Formula & Space group & System & Theory & Remark & Average volume per atom [Å³/atom] & measured \\
\hline
Au3VTe4 & P-43m & - & HISS & - & 31.2 & - \\
magnesium boron nitride & P4/mmm & - & LDA & - & 10.3 & Mg3BN3 (P63/mmc): volume = 12.46 Å³/atom (diffraction) \\
Au2In3Ag & P-4m2 & - & HSE06 & - & 23.0 & - \\
Cu$_{3}$Ag$_{5}$ & P4/mmm & -1.5% uniaxial strain along [110] & PBEsol & - & 14.6 & - \\
Co3GeAl2 & P4/mmm & - & PBEsol & - & 11.4 & - \\
HfNbW2C4 & Pmm2 & - & PBEsol & - & 10.8 & - \\
Ag$_{4}$HfMg & Cmmm & at 3 GPa & HSE06 & - & 17.7 & - \\
B$_{2}$PSb & C2/m & - & HSE06 & - & 12.7 & - \\
BiOsBa$_{2}$O$_{6}$ & R-3 & -1.5% uniaxial strain along [1-100] & HSE06 & not the ground state; doubtful: the cells may differ in a second way, such as a distortion that only some of them made, so their differences needn't come from the stated change & 15.2 & - \\
Ca2BiI & R-3m & - & PET-OMAD-S (machine-learned potential) & - & 34.3 & - \\
L12 TiIr3 & Pm-3m & at 10 GPa & PBEsol & - & 13.7 & TiIr3 (Pm-3m) at ambient pressure: volume = 14.21 Å³/atom (diffraction) \\
PdNiAgIn2 & P3m1 & at 12 GPa & HSE06 & - & 16.6 & - \\
RhBaSbO$_{6}$ & P312 & - & optPBE-vdW & - & 15.9 & - \\
platinum diselenide & R-3m & at 2 GPa & r2SCAN+D3(BJ) & - & 21.5 & PtSe2 (P-3m1) at ambient pressure: volume = 20.18 Å³/atom (diffraction) \\
Ga$_{2}$TeSe & P4mm & - & PBEsol & - & 22.8 & - \\
platinum(II) bromide & P2$_{1}$/c & - & PBEsol & - & 27.4 & - \\
Cu$_{4}$PtSr & P-6m2 & - & HISS+SOC & - & 16.7 & - \\
Al2PSb & R3m & at 4 GPa & PBEsol & - & 23.2 & - \\
D019 Co$_{3}$W & - & -1.5% biaxial strain in the (10-10) plane & CHGNet 0.3.0 (machine-learned potential) & - & 11.4 & unstrained Co3W (P63/mmc): volume = 11.69 Å³/atom (diffraction) \\
Al$_{2}$PdPt$_{2}$Zr$_{3}$Mg & Amm2 & - & r²SCAN & - & 18.1 & - \\
GaTi$_{2}$P & Cmcm & - & BEEF-vdW & - & 16.2 & - \\
CuTi$_{3}$N & P6$_{3}$/mmc & - & MS2 & - & 13.2 & - \\
2H-CuAlO2 & P63/mmc & - & PET-MAD-S 1.6 (machine-learned potential) & - & 9.9 & volume = 9.99 Å³/atom (diffraction) \\
hcp Au & P63/mmc & - & SCAN+rVV10 & - & 17.0 & volume = 17.77 Å³/atom (diffraction) \\